{"formula": "CaWO4", "sg": "I41/a", "experimental value": "refractive index 1.918 (scheelite, at 589 nm), size of the birefringence 0.017 (scheelite, at 589 nm)", "xc": "HSE06+D3", "remark": "of the electrons alone, at long wavelengths", "refractive index": 1.87, "birefringence Δn": 0.0116}
{"formula": "alpha-BaZn2As2", "sg": "Pnma", "xc": "rev-vdW-DF2", "formation energy from the elements [eV/atom]": -0.72}
{"formula": "tin hexathiohypodiphosphate (Sn2P2S6)", "sg": "Pc, #7", "xc": "r2SCANh", "computed min. direct gap [eV]": 2.99}
{"formula": "marokite (CaMn2O4)", "experimental value": "volume 10.91 Å³/atom (300 K, diffraction)", "xc": "rev-vdW-DF2", "average volume per atom [Å^3/atom]": 10.8}